DFT results

When cubic SrMgTl₂ intermetallic [#225] is calculated with mBEEF, the ΔEf is -0.38 eV/atom.
When Pd3WSe5 [R3] is calculated with DFT (r2SCAN) (remark: without LO-TO splitting), the highest phonon wavenumber at q = 0 (without LO–TO splitting) is 248 cm⁻¹.
We ran r2SCAN+rVV10 on NiPtSb2 [P-3m1] and found that its mean atomic volume is 18.7 Å3/atom.
We ran hybrid DFT (HSE06) on trigonal BeSrSbH [#156] (+3% uniaxial strain along [0001]) and found that its theoretical min. direct gap is 2.772 eV, its E_strained − E_unstrained is 3.838 meV atom⁻¹ and its axial stress under uniaxial loading (tensile positive) is 2.167 GPa.
We ran DFT (LDA) on tetragonal lithium gallium sulfide LiGaS₂ [#122] and found that its theoretical Eg is 2.83 eV. Measurements on LiGaS2 (orthorhombic Pna21) find a band gap of 4.15 eV (single crystal, optical absorption).
We ran WC on rhombohedral lithium potassium bismuth fluoride LiK₂BiF₆ [#148] and found that its ΔEf is -2.77 eV/atom.
When tetragonal yttrium tantalum vanadium oxide Y₂TaVO₈ [#119] is calculated with DFT (PBEsol), the highest phonon frequency at q = 0 for the cell used in the calculation is 926.6 cm⁻¹, the alloy formation enthalpy from the I41/amd parent compounds YVO₄ and YTaO₄ is 2.167 meV atom⁻¹, the harmonic average of the effective mass of holes over crystal directions is 7.361 mₑ, the arithmetic mean of the Voigt and Reuss shear moduli is 46.30 GPa, the E_VRH is 125.0 GPa and the Voigt-Reuss-Hill Poisson ratio ν_VRH is 0.350.
When tetragonal calcium tin nitride CaSnN₂ [#129] is calculated with DFT (PBEsol), the frequency of the lowest Γ-point optical mode (negative values denote imaginary frequencies) is 48.57 cm⁻¹.